monoclinic As₄BiSb₃Se₄ in Cm
functional: rev-vdW-DF2
theoretical energy gap: 0.00 eV

rhombohedral MgSSeZn in R3m, (101̄0) in-plane biaxial strain of +2%
functional: HSE06@PBE
theoretical smallest direct gap: 2.740 eV

orthorhombic Cu₄SSc₄Se₇ in Imm2
functional: AK13
theoretical energy gap: 1.49 eV

orthorhombic dicalcium stannate in Pbam, (001) in-plane biaxial strain of +1.5%
functional: DFT-HSE06
volume: 13.4 Å³ per atom
lab value: unstrained Ca2SnO4 (Pbam): volume = 13.02 Å³/atom (diffraction)

tetragonal Ta₄W₅ in I4/mmm
functional: DFT-PBEsol
bulk modulus B0: 268 GPa

V8CrMn in C2/m
functional: MACE-MPA-0 (machine-learned potential)
bulk modulus B0: 208 GPa

rhombohedral Fe₃Mn₃Pt₂ in R3̄m, under 1.5 GPa pressure
functional: DFT-PBEsol
remark: not the ground state
electronic DOS in a window of about ±0.2 eV centered on the Fermi energy: 1.065 states/eV per atom
spin polarisation of the electronic states near the Fermi level: 7.16 %
largest local spin magnetic moment μ_spin: 3.068 μB

Mn2Cr3GaS8 in R-3m
functional: HISS
remark: not the ground state
total magnetic moment per atom: 1.36 Bohr magnetons per atom

trigonal Bi₄Cd₅Sr in P3̄m1
functional: SevenNet-l3i5 (machine-learned potential)
remark: without LO-TO splitting
highest-frequency Γ mode without LO–TO splitting: 97 cm^-1

trigonal cobaltic chloride in P3̄1m
functional: GW (G0W0 from HSE06)
median of the optical transition energies: 8.654 eV

orthorhombic Cl₃Cs₂I₃Zr in Fmm2
functional: SevenNet-l3i5+D3(BJ) (machine-learned potential)
volume: 38.4 Å³ per atom

rhombohedral AgAsI₆Li₂ in R3̄, under 2 GPa pressure
functional: DFT-r2SCAN
volume: 29.7 Å³ per atom